formula & space group & case & theory & remark & result & lab value \\
\hline
rhombohedral LaCu$_3$S$_3$ & R-3 & S-site Se, 1 in every 12 substituted & hybrid DFT (HSE06) & - & computed widest gap near the Fermi level 2.161 eV; computed gap between filled and empty levels 2.161 eV & - \\
W2AlInO8 & P-3m1 & - & DFT-PBEsol & doubtful: the cell and its end members may not have kept one structure & energy of mixing from WInO4 and WAlO4 in the P-3m1 structure 193.5 meV/atom & - \\
Cd2HgS3 & Cm & neutral Hg vacancy (site 2 of 2), 36-atom cell, from the pure elements & DFT-PBEsol & - & formation energy 2.92 eV & - \\
tetragonal TiPd$_4$ & I4/m & - & PET-MAD-S 1.6 (machine-learned potential) & - & shear modulus (Hill average) 57.24 GPa; Young's modulus (Hill average) 153.5 GPa; elastic constant C11 218.2 GPa; elastic constant C12 113.7 GPa; elastic constant C13 143.1 GPa; elastic constant C33 210.3 GPa & - \\
(100) monoclinic Mg$_2$V$_3$O$_8$ surface & C2/m & 4.9 Å thin film & hybrid DFT (HSE06) & - & electron affinity 1.88 eV & - \\
(11-20) hexagonal Sc$_4$InGeC$_2$ surface & P-6m2 & 4.9 Å thin film & MACE-MPA-0 (machine-learned potential) & - & surface energy 1.35 J/m2 & - \\
cubic MnIrCoAl & F-43m & - & DFT-PBEsol & - & net magnetic moment 1.00 μB/atom & - \\
trigonal NbWTe4 & P-3m1 & neutral tungsten vacancy defect, 48-atom cell & r2SCAN+rVV10 & doubtful: the cells may differ in a second way, such as a distortion that only some of them made, so their differences needn't come from the stated change & density of states within about 0.4 eV of the Fermi level 0.562 states/eV per atom & - \\
(010) orthorhombic V$_3$Cu surface & Cmmm & 9.7 Å thin film & DFT (r2SCAN) & - & work function 4.47 eV & - \\
Ti6ZnBi & P-6m2 & Sb substituting for Bi, 1 in 6 & r2SCAN+SOC & doubtful: it includes the strain energy of another functional's geometry & substitution energy -1.40 eV & - \\
rhombohedral ordered MgGa$_{0.5}$Al$_{1.5}$O$_4$ & R3m & - & RS-DDH & - & median energy of the optical transitions 15.73 eV & - \\
trigonal CaRu$_2$O$_6$ & P-31m & - & DFT-PBEsol & - & shear modulus (Hill average) 43.22 GPa; Young's modulus (Hill average) 113.9 GPa; elastic constant C11 229.4 GPa; elastic constant C12 134.8 GPa; elastic constant C13 64.32 GPa; elastic constant C33 93.60 GPa & - \\
Zr9Si15Ge2C22 & Cm & far pair & DFT-PBEsol & doubtful: the cells may differ in a second way, such as a distortion that only some of them made, so their differences needn't come from the stated change & interaction energy of the pair (negative for attraction) -1.976 eV & - \\
(311) bcc Cr surface & - & 11.5 Å thin film & hybrid DFT (HSE06) & - & computed band gap 0.00 eV & bulk Cr (Im-3m): band gap 0 eV (a metal, no gap) \\
tetragonal LiRh$_4$ZnGa$_2$ & P4/mmm & - & optPBE-vdW & - & density of states within about 0.4 eV of the Fermi level 0.511 states/eV per atom & - \\
orthorhombic Cu$_2$MnZrS$_4$ & Fmm2 & Mn-site Ga, 1 in every 4 substituted & PBEsol+DMFT & - & largest lasting moment of a d shell in the paramagnet 4.652 μB; largest instantaneous moment of a d shell 4.691 μB & - \\